First-principles data

Calculations on C₁₆H₈S₄Se₄ [P1̄] with r2SCAN+rVV10 yield a volume of 14.6 Å³ per atom. In experiments on C16H8S4Se4 (P-1), the volume is 15.25 Å³/atom (293 K, diffraction).

With DFT-r2SCAN, we obtain for AuSc₄S₂ [Cmcm] a volume of 19.7 Å³ per atom.

With r2SCAN+rVV10, we obtain for LaCmPo₆ [Amm2] a volume of 34.7 Å³ per atom.

With DFT-r2SCAN, we obtain for Ac2NHTe [I-4m2] a volume of 24.5 Å³ per atom.